Simulation summary

Q: What does r2SCAN meta-GGA give for the tantalum titanium nitride TaTi₂N₃ [R32]?
A: The phonon-limited resistivity at 300 K is 46.2 μΩ cm.

Task: estimate the HSE06 hybrid DFT result for Cd1 Hg1 Mg1 Te4 Zn1 [Cm] ((010)-plane biaxial strain: -2%).
Answer: lattice constant a 16.51 Å, lattice constant b 4.631 Å, lattice constant c 7.727 Å, density 5.805 g/cm³, mean distance to the nearest neighbour 2.726 Å and shortest distance from Cd to its first shell of neighbours 2.800 Å

Q: What does rVV10 give for As2 Sn2 Te5 [P3̄m1] ((0001)-plane biaxial strain: +2%) (remark: without LO-TO splitting)?
A: The top optical phonon is 156 cm-1.

Task: estimate the HSE06 hybrid DFT result for In2 Li1 S2 Sb1 [I4̄m2] (in the LiIn₂AsS₂ lattice).
Answer: calculated band gap 0.73 eV

Q: What does r2SCAN meta-GGA give for Y3Au2In [P4/mmm]?
A: The lowest optical phonon at the zone centre (negative if imaginary) is 43.25 cm⁻¹.

Q: What does rVV10 give for antimony trifluoride [Ama2]?
A: The volume is 15.8 Å³/atom.
When it is measured, the volume is 16.76 Å³/atom (diffraction).

Q: What does PBEsol+D3(BJ) give for Br1 H3 S1 [R3m] (remark: doubtful: it relaxed to a cell whose proportions differ from the given one's by over 8%)?
A: The volume is 13.8 Å³/atom.

Task: estimate the PBEsol+D3(BJ) result for As2 In3 N1 [I4̄m2].
Answer: volume 22.5 Å³/atom